* indium gallium aluminum arsenide (InGa₂AlAs₄) (P4̄m2): PBEsol polycrystalline transverse sound velocity 2.715 km/s, Debye characteristic temperature from elastic data 311.4 K
* cadmium(II) telluride (CdTe) (Cmc2₁): PBEsol polycrystalline transverse sound velocity 1.528 km/s, Debye characteristic temperature from elastic data 157.5 K [expt.: CdTe (cubic, F-43m): Debye temperature 162 K (300 K); CdTe (zincblende, F-43m): transverse speed of sound 1.7 km/s (300 K)]
* ordered CdTe₀.₅Se₀.₅ (P4̄m2): PBEsol polycrystalline transverse sound velocity 1.593 km/s, Debye characteristic temperature from elastic data 169.7 K
* yttrium ruthenium silicide (YRu₂Si₂) (Fmmm): PBEsol polycrystalline transverse sound velocity 3.423 km/s, Debye characteristic temperature from elastic data 448.4 K
* B₂AsN (P4̄m2): LDA polycrystalline transverse sound velocity 6.088 km/s, Debye characteristic temperature from elastic data 949.7 K
* ordered Sc₀.₅Al₀.₅N (P4/mmm): PBEsol polycrystalline transverse sound velocity 6.525 km/s, Debye characteristic temperature from elastic data 996.9 K
* collapsed tetragonal CaFe2As2 (I4/mmm): PBEsol polycrystalline transverse sound velocity 3.259 km/s, Debye characteristic temperature from elastic data 428.5 K [expt.: Debye temperature 267 K (single crystal, calorimetric, relaxation calorimetry)]
* Rb2O6IBr (R3m): LDA polycrystalline transverse sound velocity 2.163 km/s, Debye characteristic temperature from elastic data 281.4 K
* La4PTe3 (Pm-3m): LDA polycrystalline transverse sound velocity 2.246 km/s, Debye characteristic temperature from elastic data 238.8 K
* rutile GeO2 (P42/mnm), +1.5% biaxial strain in the (001) plane: PBEsol polycrystalline transverse sound velocity 4.578 km/s, Debye characteristic temperature from elastic data 711.1 K [expt.: unstrained GeO2 (rutile, P42/mnm): transverse speed of sound 4.85 km/s (polycrystal); unstrained GeO2 (tetragonal, P42/mnm): Debye temperature 870 K]
* ordered In₀.₅Al₀.₅N (P3m1), -0.8% biaxial strain in the (0001) plane: PBEsol polycrystalline transverse sound velocity 3.712 km/s, Debye characteristic temperature from elastic data 528.5 K
* zincite (zinc(II) oxide), -1% biaxial strain in the (0001) plane: PBEsol polycrystalline transverse sound velocity 2.582 km/s, Debye characteristic temperature from elastic data 382.7 K [expt.: unstrained ZnO (P63mc): transverse speed of sound 2868 m/s, or 2.868 km/s (ceramic, conventionally sintered, extrapolated to zero porosity, ultrasonic velocity), Debye temperature 440 K (calorimetric, adiabatic calorimetry below 20 K)]
* AgAuS (Cmcm): PBEsol polycrystalline transverse sound velocity 1.186 km/s, Debye characteristic temperature from elastic data 146.6 K
* wurtzite aluminium arsenide (P6₃mc): PBEsol polycrystalline transverse sound velocity 3.215 km/s, Debye characteristic temperature from elastic data 375.4 K [expt.: AlAs (sphalerite, F-43m): Debye temperature 400 K]
* Y2PS (P4/mmm): PET-OMAD-S (machine-learned potential) polycrystalline transverse sound velocity 3.342 km/s, Debye characteristic temperature from elastic data 400.0 K
* zirconium niobium carbide (ZrNbC₂) (P4/mmm): PET-OMAD-S (machine-learned potential) polycrystalline transverse sound velocity 4.588 km/s, Debye characteristic temperature from elastic data 665.7 K
* copper scandium gallium oxide (Cu₃Sc₂GaO₆) (C2/m): PBEsol polycrystalline transverse sound velocity 3.062 km/s, Debye characteristic temperature from elastic data 447.3 K
* ordered Sn₀.₂₅Si₀.₇₅O₂ (Immm): PBEsol polycrystalline transverse sound velocity 5.404 km/s, Debye characteristic temperature from elastic data 861.1 K
* tin lead telluride (SnPb₃Te₄) (Pm3̄m): WC polycrystalline transverse sound velocity 1.922 km/s, Debye characteristic temperature from elastic data 197.4 K
* InBN₂ (P4̄m2), +0.5% biaxial strain in the (001) plane: PBEsol polycrystalline transverse sound velocity 4.203 km/s, Debye characteristic temperature from elastic data 648.1 K
* indium aluminum nitride (InAl₂N₃) (P3m1), +3% biaxial strain in the (0001) plane: PBEsol polycrystalline transverse sound velocity 4.225 km/s, Debye characteristic temperature from elastic data 600.7 K
* ordered AlSb₀.₅P₀.₅ (P4̄m2): PBEsol polycrystalline transverse sound velocity 3.195 km/s, Debye characteristic temperature from elastic data 364.4 K
* beta-cristobalite silicon dioxide (I4̄2d), +0.75% biaxial strain in the (001) plane: PBEsol polycrystalline transverse sound velocity 3.661 km/s, Debye characteristic temperature from elastic data 477.6 K [expt.: unstrained SiO2 (amorphous): transverse speed of sound 3.76 km/s, Debye temperature 495 K (from elastic constants, low-temperature limit)]
* yttrium scandium aluminum nitride (YScAlN₃) (P3m1), -2% biaxial strain in the (0001) plane: PBEsol polycrystalline transverse sound velocity 5.194 km/s, Debye characteristic temperature from elastic data 774.3 K